First-principles data

Experiment gives LuVO4 (I41/amd) a volume of 12.80 Å³/atom (298 K, diffraction). We ran r2SCAN on scheelite-type lutetium vanadate in I41/a and found that its volume is 11.3 A^3/atom. We ran r2SCAN on Na6ZnO4 (sodium zinc oxide) in P63mc and found that its total magnetic moment per atom is 0.00 μ_B/atom. When Mn2OF5 in P1 is calculated with r2SCAN+U, the density is 4.00 g/cm^3 and the signed distance to the hull of all other phases (positive above) is 68 meV per atom. We ran r2SCAN+rVV10 on Al2 Ge6 O21 Pb6 in P321 and found that its compression modulus is 50 GPa. We ran r2SCAN+U+V on Cl1 F5 Fe2 in Imm2 (element: Fe) and found that its mean r2SCAN linear-response U is 4.87 eV and its metal–ligand ⟨V⟩ (LR, r2SCAN) is 1.03 eV. We ran r2SCAN+rVV10 on FeNbO4 (iron orthoniobate) in P21212 and found that its formation energy is -2.41 eV per atom. When ScCrO3 in R3c is calculated with r2SCAN+U, the total magnetic moment per atom is 0.00 μ_B/atom. In experiments on V6O13 (C2/m), the volume is 11.49 Å³/atom (diffraction). When V6O13 (hexavanadium tridecaoxide) in C2/m is calculated with r2SCAN, the volume is 11.4 A^3/atom. When Sr4Ni11O25 in P-1 is calculated with r2SCAN+rVV10, the density is 4.81 g/cm^3 and the cohesive energy (E_coh) is 4.79 eV per atom. We ran PBE on RuAs3 (ruthenium arsenide) in Im-3 and found that its total magnetic moment per atom is 0.00 μ_B/atom. We ran r2SCAN on Hg3Al6S11 (mercury aluminum sulfide) in P1 and found that its volume is 23.2 A^3/atom. Measurements on KCuHfS3 (Cmcm) find an optical gap of 1.7 eV (roughly, at an unstated temperature, by diffuse reflectance, on a powder). We ran HSE06 on KCuHfS3 (potassium copper hafnium sulfide) in Cmcm and found that its calculated bandgap energy is 1.62 eV. When AlV2BO8 in I-4 is calculated with r2SCAN, the volume is 16.8 A^3/atom. Measurements on Cl1 Se2 Tl5 (phase not stated) find a formation enthalpy of -421.6 kJ/mol (298 K, EMF). We ran r2SCAN+rVV10 on Cl1 Se2 Tl5 in I4/mcm and found that its formation energy is -0.63 eV per atom. When H2 O4 Os1 in P21/c is calculated with r2SCAN, the total magnetic moment per atom is 0.00 μ_B/atom. When B1 O5 Sc1 Si1 in C2/c is calculated with r2SCAN, the volume is 8.4 A^3/atom. When NaInV2Cl6 (sodium indium vanadium chloride) in P312 is calculated with r2SCAN, the total magnetic moment per atom is 0.00 μ_B/atom. We ran PBE+U on FeVMoO7 in R3 and found that its total magnetic moment per atom is 0.00 μ_B/atom. When Br4 Se9 V4 in P4/nmm is calculated with r2SCAN+rVV10, the maximum on-site magnetic moment is 1.48 μB, the net magnetization is 0.00 T and the energy change from FM to the most stable non-FM ordering is -90 meV per magnetic atom. We ran AFQMC on cohesion (with the RPA's size correction) on Ca1 H6 N3 Rb1 in C2/c and found that its cohesive energy from auxiliary-field quantum Monte Carlo is 3.42 eV per atom and its correlation share of E_coh is 36 %. We ran an optimally tuned hybrid (PBE-based, with a spin-orbit correction) on double perovskite barium lutetium tantalate and found that its calculated optimally tuned hybrid-functional separation between the lowest direct gap and the fundamental gap is 0.00 eV. We ran the RPA on formation and cohesion (on PBEsol's orbitals) on half-Heusler LiInSn and found that its atomisation energy per atom within the random phase approximation (RPA) is 2.57 eV per atom. When Sr4BiBr5 (strontium bismuth bromide) in Immm is calculated with HSE06, the calculated bandgap energy is 1.80 eV. We ran r2SCAN on Ta2VC2 in R3m and found that its volume is 11.9 A^3/atom. We ran r2SCAN+U on double perovskite Ba2FeMoO6 in Fm-3m and found that its calculated bandgap energy is 0.80 eV. We ran r2SCAN+U on Li2GaMoO4 (lithium gallium molybdenum oxide) in Cc and found that its density is 5.29 g/cm^3 and its signed distance to the hull of all other phases (positive above) is 51 meV per atom. We ran r2SCAN on RbEu2Ta3O10 (rubidium europium tantalum oxide) in P4/mmm (remark: the magnetic order is undecided) and found that its total magnetic moment per atom is 0.00 μ_B/atom. We ran r2SCAN on BaMgSi (barium magnesium silicide) in P213 and found that its total magnetic moment per atom is 0.00 μ_B/atom. We ran r2SCAN+rVV10 on Fe2HfBr10 (iron hafnium bromide) in P-1 and found that its density is 4.82 g/cm^3, its signed distance to the hull of all other phases (positive above) is 3 meV per atom and its cohesive energy (E_coh) is 3.43 eV per atom. When Na3CoH6 (sodium cobalt hydride) in P21/c is calculated with PBE, the calculated bandgap energy is 1.78 eV. When YFe4B8 (yttrium iron boride) in Fmmm (non-spin-polarized) is calculated with r2SCAN, the formation energy is 0.00 eV per atom. We ran r2SCAN+rVV10 on PbSnO2 (lead tin oxide) in Pc and found that its density is 7.72 g/cm^3, its signed distance to the hull of all other phases (positive above) is 114 meV per atom and its cohesive energy (E_coh) is 4.42 eV per atom.